First-principles data

DFT (PBE) run on CsSn2Cl5 (space group #140), -1% (001) biaxial strain finished: volume = 32.5 Å³ per atom; vs experiment: unstrained CsSn2Cl5 (I4/mcm): volume 30.91 Å³/atom (diffraction)
DFT-LDA run on ordered Hf0.5Zr0.5SnSe4, two-dimensional (2D) nanosheet, at the lattice parameters of HfZrSn2S8 finished: electron affinity = 5.37 eV
DFT (PBE) run on elemental selenium (Se) (space group #12), under 4 GPa (remark: doubtful: it includes the strain energy of another functional's geometry) finished: enthalpy relative to the P3221 structure = 79.00 meV/atom
MACE-MPA-0 (machine-learned potential) run on Cd2Zn4S3Te3 (space group #8), +1% (001) biaxial strain finished: volume = 26.9 Å³ per atom